Al₂B₂N₃As in P6̄m2, #187, constrained to the Al₂B₂N₃P lattice
functional: HSEsol
computed smallest valence-to-conduction band gap at the same k-point: 0.160 eV

ScVNb₂O₈ in C222, #21, constrained to the ScAlNb₂O₈ lattice
functional: PBEsol
electronic DOS in a window of about ±0.4 eV centered on the Fermi energy: 0.372 states/eV per atom
spin polarisation of the electronic states near the Fermi level: 84.24 %
largest local magnetic moment (spin contribution): 1.424 Bohr magnetons

CuAlCr₄S₈ in F4̄3m, #216, +2% strain applied along the [111] axis
functional: PBE
magnetic moment per atom: 0.86 μB/atom

K₂MnF₄ in I4/mmm, #139
functional: PBE
largest local magnetic moment (spin contribution): 4.138 Bohr magnetons
experimental value: ordered moment = 4.5 μB (tetragonal, for Mn, neutron diffraction)

Co₂NI in P4̄m2, #115
functional: PBEsol
ρ_calc: 7.053 g/cc
average nearest-neighbour interatomic distance: 2.014 angstrom
lattice constant a: 3.247 angstrom
unit-cell edge length c: 5.777 angstrom
average distance from the I site to its 4 nearest neighbors: 2.675 angstrom

ZrVSi in P4/nmm, #129, +1.5% [001]/[100] shear strain
functional: PBEsol
electronic DOS in a window of about ±0.2 eV centered on the Fermi energy: 0.501 states/eV per atom

In₆P₅As in C222, #21, +1.2% (001) biaxial strain
functional: HSE06@PBE
computed band-gap energy: 0.90 eV

MnCo in P-6m2, -3% uniaxial strain along [0001]
functional: r²SCAN
lattice constant a: 2.460 angstrom
unit-cell edge length c: 3.797 angstrom
ρ_calc: 9.502 g/cc
average nearest-neighbour interatomic distance: 2.371 angstrom
d_min(Mn–first shell): 2.371 angstrom
longest Mn bond length in the first coordination shell: 2.460 angstrom

Ag5FBr4 in I4/mmm
functional: PBEsol
lattice constant a: 9.130 angstrom
unit-cell edge length c: 5.424 angstrom
ρ_calc: 6.449 g/cc
average nearest-neighbour interatomic distance: 2.560 angstrom

Mg4TlSb in R-3m
functional: PET-OMAD-S (machine-learned potential)
remark: without LO-TO splitting
top zone-centre optical mode: 240 cm^-1

tetragonal WO₃ in P4/nmm, #129
functional: LDA
lattice constant a: 5.305 angstrom
unit-cell edge length c: 3.876 angstrom
ρ_calc: 7.057 g/cc
average nearest-neighbour interatomic distance: 1.829 angstrom
d_min(W–first shell): 1.769 angstrom
longest W bond length in the first coordination shell: 2.107 angstrom
experimental value: a = 5.25, c = 3.915 Å (tetragonal, above 700 °C); WO3 (P21/c): density = 7.16 g/cm³ (crystalline, approximate)

Mg4SSeTe2 in P-42m, -1% biaxial strain in the (001) plane
functional: HSE06@PBE
computed band-gap energy: 2.47 eV

SrScB₄C₄ in P4/m, #83
functional: PET-OMat-S (machine-learned potential)
mean atomic volume: 10.5 Å3/atom

PdCoNi in P6̄m2, #187
functional: PBE
electronic DOS in a window of about ±0.2 eV centered on the Fermi energy: 1.300 states/eV per atom
average Fermi velocity: 2.123 10⁵ m/s
spin polarisation of the electronic states near the Fermi level: -78.64 %
largest local magnetic moment (spin contribution): 1.949 Bohr magnetons

Mn₆IrNiN₂ in Fm3̄m, #225
functional: PBE
electronic DOS in a window of about ±0.2 eV centered on the Fermi energy: 1.071 states/eV per atom
spin polarisation of the electronic states near the Fermi level: 28.42 %
largest local magnetic moment (spin contribution): 2.439 Bohr magnetons

ZrTi₂VC₄ in Pmmm, #47, -2.4% (001) biaxial strain
functional: PBE+SOC
electronic DOS in a window of about ±0.2 eV centered on the Fermi energy: 0.310 states/eV per atom

Co₆PtPd in P4/mmm, #123, constrained to the Co₆PtNi lattice
functional: PBEsol
average nearest-neighbour interatomic distance: 2.492 angstrom
average distance from the Pd site to its 12 nearest neighbors: 2.495 angstrom

Ruddlesden-Popper Sr₂TiO₄, under 4 GPa
functional: WC
computed band-gap energy: 1.99 eV
experimental value: Sr2TiO4 (I4/mmm) at ambient pressure: band gap = 3.25 eV (powder, photoelectrochemical photocurrent spectrum)

In₂Ga₃Sb₂As₃ in Imm2, #44
functional: PBE
ρ_calc: 5.273 g/cc
average nearest-neighbour interatomic distance: 2.612 angstrom
lattice constant a: 4.322 angstrom
length of lattice vector b: 4.322 angstrom
unit-cell edge length c: 30.59 angstrom
average distance from the Sb site to its 4 nearest neighbors: 2.736 angstrom

Sn2Cd2SeTe3 in Pmm2, +2.4% uniaxial strain along [001]
functional: rev-vdW-DF2
electronic DOS in a window of about ±0.2 eV centered on the Fermi energy: 0.220 states/eV per atom
strain-induced change in total energy: 2.633 meV/atom
applied uniaxial stress (σ > 0 for tension): 1.200 GPa

K₂SbNbO₆ in Fm3̄m, #225
functional: PBEsol
mean atomic volume: 12.5 Å3/atom

RhCo₃Pt in R3m, #160
functional: LDA
magnetic moment per atom: 1.09 μB/atom

ordered InP₀.₅As₀.₅ in R3m, #160
functional: r²SCAN
mean atomic volume: 27.1 Å3/atom

Sr₃AsSb in Pm3̄m, #221, under 0.5 GPa
functional: BLYP
computed band-gap energy: 0.16 eV